| Compound | Symmetry | System | Theory | Remark | Result | lab value |
|---|---|---|---|---|---|---|
| In4Ga3PAs6 | #160 | - | PBE | - | calculated gap between filled and empty levels 0.000 eV | - |
| ordered Ge1.5Si1.5N4 | #5 | neutral V_Si (site 1 of 2), relative to the pure elements, supercell of 28 atoms | PBEsol | - | formation energy 10.79 eV | - |
| ordered PbS0.8Se0.2 | #139 | (110) facet, slab thickness = 5.9 Å | r2SCAN | doubtful: it includes the strain energy of another functional's geometry | surface energy 0.14 J/m² | - |
| β-silver selenide | - | (001) facet, slab thickness = 3.8 Å | PBE | - | surface energy 0.23 J/m² | - |
| RhAl3 | #123 | Zn_Rh, 1/8 substitution | r2SCAN | - | density of states within about 0.4 eV of the Fermi level 0.372 states/eV per atom | - |
| C15 HfZn2 | - | neutral B_i, Zn-rich limit, 24-atom supercell | optB88-vdW | doubtful: it includes the strain energy of another functional's geometry | formation energy 1.38 eV | - |
| Mo3S4Se2 | - | nanosheet | HSE06@PBE | doubtful | electron affinity 3.64 eV | - |
| L10 NiCu | - | (110) facet, slab thickness = 10.3 Å | r2SCAN | doubtful | density of states within about 0.2 eV of the Fermi level 1.234 states/eV per atom | - |
| SnSi2Ge3 | #156 | Sb_Ge (next to 3 Si and 1 Sn), 16.7% Sb-doped | AM05+SOC | - | density of states within about 0.4 eV of the Fermi level 0.283 states/eV per atom | - |
| Zn4TeSe3 | P-43m | - | PET-OMAD-S+D3(BJ) (machine-learned potential) | - | volume 23.0 Å³ per atom | - |
| MnCu5 | #10 | (001) facet, slab thickness = 12.7 Å | PBEsol | - | work function 4.75 eV | - |
| SnGeO4 | I41md | neutral O vacancy (next to 2 Ge and 1 Sn), 36-atom cell, from the pure elements | SevenNet-l3i5 (machine-learned potential) | - | formation energy 3.89 eV | - |
| LiTi2O4 | Imm2 | Bi substituting for Ti (site 2 of 2), 1 in 10 | PBEsol | - | density of states within about 0.4 eV of the Fermi level 0.211 states/eV per atom | - |
| TiSeTe | #156 | nanosheet, 3 layers thick | PBE+D3(BJ) | - | density of states within about 0.2 eV of the Fermi level 0.423 states/eV per atom | - |
| W2MoS3Se3 | - | Br_S (site 2 of 3) in a sheet, 1/9 substitution | PBEsol | - | electron affinity 3.88 eV | - |
| LiGaO2 (lithium gallate) | #141 | (001) facet, slab thickness = 6.4 Å | PBEsol | - | calculated smallest direct gap 1.932 eV | bulk LiGaO2 (orthorhombic, Pna21): band gap = 5.6 eV |
| ScAlB2N4 | #6 | - | PBEsol | - | formation energy -1.09 eV per atom | - |
| Ta5NbN6 | #189 | (10-10) facet, slab thickness = 4.5 Å | PBEsol | - | work function 4.60 eV | - |
| PdNiGe2 | #31 | (100) facet, slab thickness = 14.3 Å | PBE | - | mean distance to the nearest neighbour 2.414 Å; distance between the film's outermost nuclei 12.41 Å; shortest distance between two atoms 2.308 Å | - |
| FeB-type titanium monosilicide | #62 | (100) facet, slab thickness = 9.6 Å | PBE | - | density of states within about 0.2 eV of the Fermi level 0.538 states/eV per atom | - |
| HfPtSi | Pnma | neutral Pt vacancy, 24-atom cell, from the pure elements | PET-MAD-S 1.6+D3(BJ) (machine-learned potential) | - | formation energy 3.16 eV | - |
| TiRuO4 | #113 | (100) facet, slab thickness = 9.3 Å | r2SCAN+SOC | - | work function 6.60 eV | - |
| IrNi3GeSi3 | #6 | Ga_Si (next to 2 Ge, 1 Ir and 5 Ni), 1/12 substitution | optB88-vdW | doubtful: it includes the strain energy of another functional's geometry | substitution energy 0.04 eV | - |
| HfZrC | #31 | (100) facet, slab thickness = 10.0 Å | r2SCAN | - | work function 3.07 eV | - |
| HgPbSTe | R3m | (11-20) surface, 7.2 Å film | PBEsol | - | mean distance to the nearest neighbour 2.643 Å; distance between the film's outermost nuclei 5.113 Å; shortest distance between two atoms 2.539 Å | - |
| PbCdTe2 | #166 | (11-20) facet, slab thickness = 8.8 Å | PBEsol | - | calculated smallest direct gap 1.010 eV | - |
| WSSe | #6 | neutral V_Se (site 2 of 4), periodic cell with 24 atoms | PBE0@PBE | - | calculated widest gap near the Fermi level 1.449 eV; calculated gap between filled and empty levels 1.449 eV | WSSe (P3m1): optical gap = 1.89 eV (film, 1 layer, 4 K, reflectance contrast and photoluminescence) |
| PdNiSi2 | #4 | - | PBEsol | - | lattice constant a 4.482 Å; lattice constant b 4.862 Å; lattice constant c 4.640 Å; density 7.275 g/cm³; mean distance to the nearest neighbour 2.402 Å; β of the conventional cell 92.38 ° | - |
| rutile germania | - | (101) facet, slab thickness = 9.7 Å | HSE06@PBE | - | calculated band gap 3.48 eV | bulk GeO2 (rutile, P42/mnm): band gap = 4.6 eV |
| ordered Mg0.2Zn0.8S | #82 | (100) facet, slab thickness = 12.8 Å | PBE | - | electron affinity 4.31 eV | - |
| ordered Cd0.5Zn0.5Se | #160 | (11-20) facet, slab thickness = 8.4 Å | PBE | - | calculated band gap 1.55 eV | bulk Cd0.5Zn0.5Se (alloy, F-43m): band gap = 2.1 eV (experimental value quoted from Adachi's 2009 compilation) |
| CuZn | #166 | (11-20) facet, slab thickness = 5.3 Å | PBEsol | - | surface energy 1.46 J/m² | - |